Calculated properties

Formula & Theory & Heat of formation [eV per atom] & observed \\
\hline
zvyagintsevite (Pd$_3$Pb) & r2SCAN+rVV10 & -0.35 & formation enthalpy = -118.4 kJ/mol (high-temperature direct synthesis calorimetry) \\